| Crystal | Symmetry | expt. | Method | Remark | Result |
|---|---|---|---|---|---|
| Cu1 Mg1 Pt1 Ti1 | F-43m | - | r2SCAN meta-GGA | metallic, and in good metals electrons carry most of the heat | Wiedemann–Franz electronic thermal conductivity at room temperature 19 W/m·K; ratio of bulk modulus to shear modulus 2.68; compressional wave velocity 4.85 km/s; transverse elastic wave velocity v_t 2.42 km/s; mean acoustic wave velocity 2.72 km/s; characteristic Debye temperature Θ 328 K; lower limit of lattice thermal conductivity 0.89 W/m·K |
| B2 ScCd | - | - | r2SCAN meta-GGA | metallic, and in good metals electrons carry most of the heat | Wiedemann–Franz electronic thermal conductivity at room temperature 40 W/m·K; ratio of bulk modulus to shear modulus 2.00; compressional wave velocity 4.53 km/s; transverse elastic wave velocity v_t 2.48 km/s; mean acoustic wave velocity 2.76 km/s; characteristic Debye temperature Θ 294 K; lower limit of lattice thermal conductivity 0.68 W/m·K |
| Al1 La3 O1 | Pm-3m | - | r2SCAN+rVV10 | metallic, and in good metals electrons carry most of the heat | charge-carrier thermal conductivity LσT at room temperature calculated with r²SCAN 32 W/m·K; ratio of bulk modulus to shear modulus 1.73; compressional wave velocity 4.63 km/s; transverse elastic wave velocity v_t 2.65 km/s; mean acoustic wave velocity 2.94 km/s; characteristic Debye temperature Θ 298 K; lower limit of lattice thermal conductivity 0.64 W/m·K |
| FeB2 | Pmmn | - | r2SCAN meta-GGA | metallic, and in good metals electrons carry most of the heat | Wiedemann–Franz electronic thermal conductivity at room temperature 18 W/m·K; ratio of bulk modulus to shear modulus 1.63; compressional wave velocity 9.46 km/s; transverse elastic wave velocity v_t 5.49 km/s; mean acoustic wave velocity 6.10 km/s; characteristic Debye temperature Θ 923 K; lower limit of lattice thermal conductivity 2.9 W/m·K |
| Ir1 Si2 Zr2 | P4/mbm | - | r2SCAN meta-GGA | metallic, and in good metals electrons carry most of the heat | Wiedemann–Franz electronic thermal conductivity at room temperature 9.4 W/m·K; ratio of bulk modulus to shear modulus 1.69; compressional wave velocity 6.24 km/s; transverse elastic wave velocity v_t 3.59 km/s; mean acoustic wave velocity 3.98 km/s; characteristic Debye temperature Θ 465 K; lower limit of lattice thermal conductivity 1.1 W/m·K |
| Ga1 Rh3 Y2 | R-3m | - | r2SCAN meta-GGA | metallic, and in good metals electrons carry most of the heat | Wiedemann–Franz electronic thermal conductivity at room temperature 29 W/m·K; ratio of bulk modulus to shear modulus 2.73; compressional wave velocity 4.92 km/s; transverse elastic wave velocity v_t 2.44 km/s; mean acoustic wave velocity 2.74 km/s; characteristic Debye temperature Θ 313 K; lower limit of lattice thermal conductivity 0.80 W/m·K |
| Al1 N1 Ta1 Ti1 | P-6m2 | - | r2SCAN meta-GGA | metallic, and in good metals electrons carry most of the heat | Wiedemann–Franz electronic thermal conductivity at room temperature 28 W/m·K; ratio of bulk modulus to shear modulus 1.67; compressional wave velocity 6.50 km/s; transverse elastic wave velocity v_t 3.75 km/s; mean acoustic wave velocity 4.16 km/s; characteristic Debye temperature Θ 522 K; lower limit of lattice thermal conductivity 1.4 W/m·K |
| Al1 Cu3 | I4/mmm | - | r2SCAN meta-GGA | metallic, and in good metals electrons carry most of the heat | Wiedemann–Franz electronic thermal conductivity at room temperature 160 W/m·K; ratio of bulk modulus to shear modulus 3.59; compressional wave velocity 5.26 km/s; transverse elastic wave velocity v_t 2.37 km/s; mean acoustic wave velocity 2.67 km/s; characteristic Debye temperature Θ 347 K; lower limit of lattice thermal conductivity 1.1 W/m·K |
| As1 Ba1 Ru1 | P4/nmm | - | r2SCAN+rVV10 | metallic, and in good metals electrons carry most of the heat | charge-carrier thermal conductivity LσT at room temperature calculated with r²SCAN 13 W/m·K; ratio of bulk modulus to shear modulus 1.81; compressional wave velocity 3.14 km/s; transverse elastic wave velocity v_t 1.77 km/s; mean acoustic wave velocity 1.97 km/s; characteristic Debye temperature Θ 192 K; lower limit of lattice thermal conductivity 0.40 W/m·K |
| Al3 Ca1 Zn1 | I4mm | - | r2SCAN meta-GGA | metallic, and in good metals electrons carry most of the heat | Wiedemann–Franz electronic thermal conductivity at room temperature 69 W/m·K; ratio of bulk modulus to shear modulus 1.25; compressional wave velocity 6.62 km/s; transverse elastic wave velocity v_t 4.12 km/s; mean acoustic wave velocity 4.54 km/s; characteristic Debye temperature Θ 501 K; lower limit of lattice thermal conductivity 1.1 W/m·K |
| beta-Ti3Au | - | - | r2SCAN meta-GGA | metallic, and in good metals electrons carry most of the heat | Wiedemann–Franz electronic thermal conductivity at room temperature 17 W/m·K; ratio of bulk modulus to shear modulus 1.92; compressional wave velocity 5.38 km/s; transverse elastic wave velocity v_t 2.99 km/s; mean acoustic wave velocity 3.33 km/s; characteristic Debye temperature Θ 390 K; lower limit of lattice thermal conductivity 0.98 W/m·K |
| Ga4 Ti2 Zr1 | I4/mmm | - | r2SCAN meta-GGA | metallic, and in good metals electrons carry most of the heat | Wiedemann–Franz electronic thermal conductivity at room temperature 21 W/m·K; ratio of bulk modulus to shear modulus 1.63; compressional wave velocity 5.80 km/s; transverse elastic wave velocity v_t 3.37 km/s; mean acoustic wave velocity 3.74 km/s; characteristic Debye temperature Θ 437 K; lower limit of lattice thermal conductivity 1.1 W/m·K |
| C1 N1 V4 | C2/m | - | r2SCAN meta-GGA | metallic, and in good metals electrons carry most of the heat | Wiedemann–Franz electronic thermal conductivity at room temperature 37 W/m·K; ratio of bulk modulus to shear modulus 1.84; compressional wave velocity 8.40 km/s; transverse elastic wave velocity v_t 4.72 km/s; mean acoustic wave velocity 5.25 km/s; characteristic Debye temperature Θ 712 K; lower limit of lattice thermal conductivity 2.1 W/m·K |
| CuAl | C2/m | - | r2SCAN meta-GGA | metallic, and in good metals electrons carry most of the heat | Wiedemann–Franz electronic thermal conductivity at room temperature 110 W/m·K; ratio of bulk modulus to shear modulus 2.27; compressional wave velocity 6.02 km/s; transverse elastic wave velocity v_t 3.17 km/s; mean acoustic wave velocity 3.55 km/s; characteristic Debye temperature Θ 448 K; lower limit of lattice thermal conductivity 1.2 W/m·K |
| Al2 Nb1 Ni1 | P4/mmm | - | r2SCAN meta-GGA | metallic, and in good metals electrons carry most of the heat | Wiedemann–Franz electronic thermal conductivity at room temperature 47 W/m·K; ratio of bulk modulus to shear modulus 1.94; compressional wave velocity 6.78 km/s; transverse elastic wave velocity v_t 3.75 km/s; mean acoustic wave velocity 4.18 km/s; characteristic Debye temperature Θ 515 K; lower limit of lattice thermal conductivity 1.4 W/m·K |
| Ge1 N2 P1 V4 | P-6m2 | - | r2SCAN meta-GGA | metallic, and in good metals electrons carry most of the heat | Wiedemann–Franz electronic thermal conductivity at room temperature 16 W/m·K; ratio of bulk modulus to shear modulus 1.75; compressional wave velocity 6.74 km/s; transverse elastic wave velocity v_t 3.84 km/s; mean acoustic wave velocity 4.27 km/s; characteristic Debye temperature Θ 564 K; lower limit of lattice thermal conductivity 1.6 W/m·K |
| Nb1 S1 | I41md | - | r2SCAN meta-GGA | metallic, and in good metals electrons carry most of the heat | Wiedemann–Franz electronic thermal conductivity at room temperature 20 W/m·K; ratio of bulk modulus to shear modulus 1.84; compressional wave velocity 7.01 km/s; transverse elastic wave velocity v_t 3.93 km/s; mean acoustic wave velocity 4.38 km/s; characteristic Debye temperature Θ 521 K; lower limit of lattice thermal conductivity 1.3 W/m·K |
| HoRuSi | Pnma | - | r2SCAN meta-GGA | metallic, and in good metals electrons carry most of the heat | Wiedemann–Franz electronic thermal conductivity at room temperature 10 W/m·K; ratio of bulk modulus to shear modulus 2.49; compressional wave velocity 4.88 km/s; transverse elastic wave velocity v_t 2.49 km/s; mean acoustic wave velocity 2.79 km/s; characteristic Debye temperature Θ 320 K; lower limit of lattice thermal conductivity 0.81 W/m·K |
| Sc4Pd3Cu | P4/mmm | - | r2SCAN meta-GGA | metallic, and in good metals electrons carry most of the heat | Wiedemann–Franz electronic thermal conductivity at room temperature 47 W/m·K; ratio of bulk modulus to shear modulus 2.62; compressional wave velocity 5.11 km/s; transverse elastic wave velocity v_t 2.57 km/s; mean acoustic wave velocity 2.89 km/s; characteristic Debye temperature Θ 330 K; lower limit of lattice thermal conductivity 0.84 W/m·K |
| Mo1 Nb2 Ti1 | Fm-3m | Mo1 Nb2 Ti1 (alloy, Im-3m): Debye temperature = 322 K (calorimetric, T^3 term of low-temperature heat capacity) | r2SCAN meta-GGA | metallic, and in good metals electrons carry most of the heat | Wiedemann–Franz electronic thermal conductivity at room temperature 28 W/m·K; ratio of bulk modulus to shear modulus 4.35; compressional wave velocity 5.31 km/s; transverse elastic wave velocity v_t 2.23 km/s; mean acoustic wave velocity 2.52 km/s; characteristic Debye temperature Θ 291 K; lower limit of lattice thermal conductivity 0.82 W/m·K |
| C2 Nb2 Ta1 | Immm | - | r2SCAN meta-GGA | metallic, and in good metals electrons carry most of the heat | Wiedemann–Franz electronic thermal conductivity at room temperature 42 W/m·K; ratio of bulk modulus to shear modulus 1.78; compressional wave velocity 6.57 km/s; transverse elastic wave velocity v_t 3.72 km/s; mean acoustic wave velocity 4.14 km/s; characteristic Debye temperature Θ 523 K; lower limit of lattice thermal conductivity 1.4 W/m·K |
| Nb2BN | Cmcm | - | r2SCAN meta-GGA | metallic, and in good metals electrons carry most of the heat | Wiedemann–Franz electronic thermal conductivity at room temperature 31 W/m·K; ratio of bulk modulus to shear modulus 1.60; compressional wave velocity 8.33 km/s; transverse elastic wave velocity v_t 4.87 km/s; mean acoustic wave velocity 5.40 km/s; characteristic Debye temperature Θ 721 K; lower limit of lattice thermal conductivity 2.0 W/m·K |
| Ga3 Rh2 Ru1 | P4/mmm | - | r2SCAN meta-GGA | metallic, and in good metals electrons carry most of the heat | Wiedemann–Franz electronic thermal conductivity at room temperature 83 W/m·K; ratio of bulk modulus to shear modulus 2.25; compressional wave velocity 5.71 km/s; transverse elastic wave velocity v_t 3.02 km/s; mean acoustic wave velocity 3.37 km/s; characteristic Debye temperature Θ 422 K; lower limit of lattice thermal conductivity 1.2 W/m·K |
| Ga1 Ir2 W1 | P4/mmm | - | r2SCAN meta-GGA | metallic, and in good metals electrons carry most of the heat | Wiedemann–Franz electronic thermal conductivity at room temperature 76 W/m·K; ratio of bulk modulus to shear modulus 2.13; compressional wave velocity 5.07 km/s; transverse elastic wave velocity v_t 2.72 km/s; mean acoustic wave velocity 3.04 km/s; characteristic Debye temperature Θ 373 K; lower limit of lattice thermal conductivity 0.99 W/m·K |
| Ba1 Pd1 Sb2 | Cmcm | - | r2SCAN+rVV10 | metallic, and in good metals electrons carry most of the heat | charge-carrier thermal conductivity LσT at room temperature calculated with r²SCAN 20 W/m·K; ratio of bulk modulus to shear modulus 2.30; compressional wave velocity 3.72 km/s; transverse elastic wave velocity v_t 1.95 km/s; mean acoustic wave velocity 2.19 km/s; characteristic Debye temperature Θ 214 K; lower limit of lattice thermal conductivity 0.46 W/m·K |
| rock-salt LaSe | Fm-3m | Debye temperature = 231 K (calorimetric, low-temperature specific heat) | r2SCAN+rVV10 | metallic, and in good metals electrons carry most of the heat | charge-carrier thermal conductivity LσT at room temperature calculated with r²SCAN 32 W/m·K; ratio of bulk modulus to shear modulus 2.24; compressional wave velocity 4.35 km/s; transverse elastic wave velocity v_t 2.30 km/s; mean acoustic wave velocity 2.57 km/s; characteristic Debye temperature Θ 252 K; lower limit of lattice thermal conductivity 0.54 W/m·K |
| Pd1 Rh1 | R-3m | - | r2SCAN meta-GGA | metallic, and in good metals electrons carry most of the heat | electronic thermal conductivity at room temperature from the Wiedemann–Franz law (PBEsol) 71 W/m·K; ratio of bulk modulus to shear modulus 2.63; compressional wave velocity 5.30 km/s; transverse elastic wave velocity v_t 2.66 km/s; mean acoustic wave velocity 2.99 km/s; characteristic Debye temperature Θ 366 K; lower limit of lattice thermal conductivity 1.0 W/m·K |
| C1 Hf1 S1 Zr1 | P63mc | - | r2SCAN meta-GGA | metallic, and in good metals electrons carry most of the heat | Wiedemann–Franz electronic thermal conductivity at room temperature 49 W/m·K; ratio of bulk modulus to shear modulus 1.41; compressional wave velocity 6.35 km/s; transverse elastic wave velocity v_t 3.84 km/s; mean acoustic wave velocity 4.24 km/s; characteristic Debye temperature Θ 510 K; lower limit of lattice thermal conductivity 1.3 W/m·K |
| Al1 Cu6 Ge1 | Pmm2 | - | r2SCAN meta-GGA | metallic, and in good metals electrons carry most of the heat | Wiedemann–Franz electronic thermal conductivity at room temperature 110 W/m·K; ratio of bulk modulus to shear modulus 2.52; compressional wave velocity 5.26 km/s; transverse elastic wave velocity v_t 2.68 km/s; mean acoustic wave velocity 3.00 km/s; characteristic Debye temperature Θ 388 K; lower limit of lattice thermal conductivity 1.1 W/m·K |
| Cu1 Pd3 Y4 | Pmm2 | - | r2SCAN meta-GGA | metallic, and in good metals electrons carry most of the heat | Wiedemann–Franz electronic thermal conductivity at room temperature 34 W/m·K; ratio of bulk modulus to shear modulus 3.17; compressional wave velocity 4.15 km/s; transverse elastic wave velocity v_t 1.96 km/s; mean acoustic wave velocity 2.20 km/s; characteristic Debye temperature Θ 233 K; lower limit of lattice thermal conductivity 0.57 W/m·K |
| Au1 C2 In1 Ti4 | P-6m2 | - | r2SCAN meta-GGA | metallic, and in good metals electrons carry most of the heat | electronic thermal conductivity at room temperature from the Wiedemann–Franz law (PBEsol) 14 W/m·K; ratio of bulk modulus to shear modulus 1.85; compressional wave velocity 5.86 km/s; transverse elastic wave velocity v_t 3.28 km/s; mean acoustic wave velocity 3.65 km/s; characteristic Debye temperature Θ 447 K; lower limit of lattice thermal conductivity 1.2 W/m·K |
| LaYGaSi | Amm2 | - | r2SCAN meta-GGA | metallic, and in good metals electrons carry most of the heat | Wiedemann–Franz electronic thermal conductivity at room temperature 11 W/m·K; ratio of bulk modulus to shear modulus 1.47; compressional wave velocity 4.93 km/s; transverse elastic wave velocity v_t 2.95 km/s; mean acoustic wave velocity 3.26 km/s; characteristic Debye temperature Θ 332 K; lower limit of lattice thermal conductivity 0.70 W/m·K |